Calculated properties

r2SCAN+rVV10 run on MoCrRh6 (P-6m2) finished: volume = 13.7 Å³/atom
r2SCAN run on Ba2Ge2Bi (P21/m) finished: formation energy per atom = -0.72 eV/atom
r2SCAN+rVV10 run on MnZn2P2 (P-3m1) finished: computed Eg = 0.07 eV
r2SCAN+rVV10 run on Mn2Zn3Sb4 (P21) (remark: the magnetic order is undecided) finished: magnetization M = 0.83 μB per atom
r2SCAN+rVV10 run on Gd2PdAuSe5 (P-1) (remark: the magnetic order is undecided) finished: magnetization M = 0.01 μB per atom
r2SCAN run on VMn2C (Pnma), (111) surface plane finished: work function = 3.79 eV
r2SCAN run on Ti2Fe3Si (P63/mmc) finished: formation energy per atom = -0.48 eV/atom; vs expt.: Ti2Fe3Si (alloy, P63/mmc): formation enthalpy = -335.4 kJ/mol (isoperibolic calorimetry)
r2SCAN+rVV10 run on Ti3S4F (C2/m) finished: magnetization M = 0.00 μB per atom